CH5NaO6P2 (P21/c): theory against experiment

Volume: calculated: r2SCAN+rVV10 10.02 Å³/atom | lab: 10.54 Å³/atom (293 K, diffraction)